Computed values

crystal & space group & method & mean atomic volume [Å^3/atom] & experiment \\
\hline
NaCu2NbS4 & Ama2 & r2SCAN+rVV10 & 22.6 & volume 23.76 Å³/atom (293 K, diffraction) \\
CdMnCrO4 & P4_122 & r2SCAN+U & 11.6 & - \\
Nd2O2(SO4) & C2/c & r2SCAN+rVV10 & 12.9 & Nd2O2(SO4) (I222): volume 12.90 Å³/atom (300 K, diffraction) \\
CrVO4 & I41md & r2SCAN+U+rVV10 & 9.7 & CrVO4 (Cmcm): volume 11.38 Å³/atom (diffraction) \\
GdScGe & I4/mmm & r²SCAN & 23.6 & - \\
Zr4TiRu6As6 & Im-3m & GGA-PBE & 16.3 & - \\
Fe4O5 & Cmcm & r2SCAN+U & 10.1 & volume 9.94 Å³/atom (diffraction) \\
Ra2LaOsO6 & Pc & r²SCAN & 17.0 & - \\
TlSb & Pm-3m & r2SCAN+rVV10 & 28.3 & volume 28.76 Å³/atom (diffraction) \\
ZrTl3 & Pm-3m & r²SCAN & 24.4 & - \\
Tl2CdSe2 & Ibam & r2SCAN+rVV10 & 30.3 & - \\
CoScI4F & P-42c & r2SCAN+U & 36.7 & - \\